DFT results

Calculations on A-site-ordered Mn2NdBaO6 with OFR2 (remark: doubtful: the cell isn't fully relaxed) yield a mean atomic volume of 11 A^3/atom.
Calculations on Ti6Sc2N (Fm-3m) with r2SCAN yield a mean atomic volume of 17 A^3/atom.
With optPBE-vdW, we obtain for LuCl3 (lutetium chloride) (Pmmn) a mean atomic volume of 28 A^3/atom.
Calculations on GeFBr (P2_1/m) with rVV10 yield a mean atomic volume of 23 A^3/atom.
Calculations on Ir2CuAl4 (R-3m) with PET-OMAD-S (machine-learned potential) yield a mean atomic volume of 15 A^3/atom.
With PBEsol, we obtain for BaAg4Sb2 (R-3m) a mean atomic volume of 24 A^3/atom.
Experimentally, TbTe (Fm-3m) has a volume of 28.51 Å³/atom (diffraction). With PBEsol, we obtain for rock-salt terbium monotelluride a mean atomic volume of 29 A^3/atom.
Calculations on In3Rh4Ti (I4/mmm) with MACE-MPA-0 (machine-learned potential) (remark: doubtful: it relaxed to a cell whose proportions differ from the given one's by over 8%) yield a mean atomic volume of 16 A^3/atom.
With rev-vdW-DF2, we obtain for VSn2SSe5 (P3m1) a mean atomic volume of 24 A^3/atom.
With r2SCAN, we obtain for InScAu2S4 (P222_1) a mean atomic volume of 24 A^3/atom.
With MS-PBEl, we obtain for Ba2MgS2Br2 (I4/mmm) a mean atomic volume of 30 A^3/atom.
With PBEsol, we obtain for Mo6WTa2 (C2/m) a mean atomic volume of 16 A^3/atom.
Calculations on CH3N3O2Se (P-1) (at 2 GPa) with r²SCAN+D3(BJ) yield a mean atomic volume of 11 A^3/atom.
With r²SCAN+rVV10, we obtain for Nb2TiZr3Ge4 (Amm2) a mean atomic volume of 18 A^3/atom.
When Cr2Ta (P63/mmc) is measured, the volume is 14.11 Å³/atom (diffraction). With PET-OMat-S (machine-learned potential), we obtain for cubic Laves phase Cr2Ta a mean atomic volume of 14 A^3/atom.
With HSE06, we obtain for Rh4P4Se3S (R3) a mean atomic volume of 16 A^3/atom.
With PBEsol, we obtain for AlGa4In2Sb7 (R3m) (+1.5% biaxial strain in the (11-20) plane) a mean atomic volume of 31 A^3/atom.
Calculations on PbAlTa4 (I422) with r²SCAN+SOC yield a mean atomic volume of 19 A^3/atom.
Calculations on FeIr2Al4 (P4/mmm) with MACE-MPA-0 (machine-learned potential) yield a mean atomic volume of 14 A^3/atom.
Calculations on PdSrAs (P-6m2) with sX-LDA yield a mean atomic volume of 22 A^3/atom.
Calculations on CrZr8 (I4/mmm) with r2SCAN yield a mean atomic volume of 22 A^3/atom.
With SevenNet-0 (machine-learned potential), we obtain for VBBiO (P4/nmm) a mean atomic volume of 18 A^3/atom.
With PBEsol, we obtain for Sc3As2Te (P6_3/mmc) a mean atomic volume of 21 A^3/atom.
Calculations on SnSSe (Pm) with rev-vdW-DF2 yield a mean atomic volume of 25 A^3/atom.
With SCAN, we obtain for Ba2Zr2S5 (P4/mmm) a mean atomic volume of 26 A^3/atom.
With HSE06, we obtain for Cd3Pb2S3Se2 (R3m) a mean atomic volume of 31 A^3/atom.
Calculations on RbSr2BiO5 (Immm) with LAK yield a mean atomic volume of 18 A^3/atom.
With SevenNet-0 (machine-learned potential), we obtain for CuZn3Fe4V4 (I4mm) a mean atomic volume of 13 A^3/atom.
Calculations on NiCoSi2 (Pmc2_1) (-1% biaxial strain in the (001) plane) with GFN1-xTB (tight binding) yield a mean atomic volume of 13 A^3/atom.
Calculations on Ga2Ti6O (Fm-3m) with HSE06 yield a mean atomic volume of 15 A^3/atom.
Calculations on KOsOCl4 (C2/m) (-1.6% uniaxial strain along [010]) with r²SCAN+D3(BJ) yield a mean atomic volume of 22 A^3/atom.
Calculations on Al4Ga2AsP5 (P3m1) with PET-OMAD-S (machine-learned potential) yield a mean atomic volume of 21 A^3/atom.